DFT results

ZrSiO4 [P21] was studied in r²SCAN (remark: doubtful: it includes the strain energy of another functional's geometry), where its ΔE_f equals -3.26 eV per atom. Measurements on ZrSiO4 (phase not stated) find a formation enthalpy of -2033.4 kJ/mol (298 K). Within optB88-vdW, Al3Ta [I4/mmm] is found to have a mean atomic volume of 16.0 Å³ per atom. GeHfO4 [R-3m] was studied in r²SCAN, where its density ρ equals 8.846 g cm⁻³, its average nearest-neighbor distance equals 2.100 angstrom, its a-axis lattice constant equals 3.431 angstrom, its unit cell dimension c equals 17.40 angstrom and its ⟨d⟩ from the Ge site to its 8 NNs equals 2.091 angstrom. FeLiO4P [Pnma] was studied in MACE-MPA-0 (machine-learned potential) (remark: not the ground state), where its mean atomic volume equals 10.9 Å³ per atom. Experimentally, it has a volume of 10.41 Å³/atom (diffraction). BrPW [P-6m2] was studied in PBE+D3(BJ), where its density ρ equals 9.187 g cm⁻³, its average nearest-neighbor distance equals 2.546 angstrom, its a-axis lattice constant equals 3.164 angstrom, its unit cell dimension c equals 12.29 angstrom and its ⟨d⟩ from the Br site to its 3 NNs equals 2.646 angstrom. Within r²SCAN, AgPtRu2 [P3m1] (at a pressure of 12 GPa) is found to have a mean atomic volume of 14.2 Å³ per atom. O6PbRu2Sn [P4/mmm] was studied in PET-OMat-S (machine-learned potential), where its lowest Γ-point phonon frequency excluding acoustic modes (imaginary reported as negative) equals -151.7 cm-1. Within HSE06@PBE, ordered Sn0.5Si0.25Ge0.25O2 [Pmmm] ((001) biaxial strain, ε = -0.5%) is found to have a calculated band gap of 2.99 eV.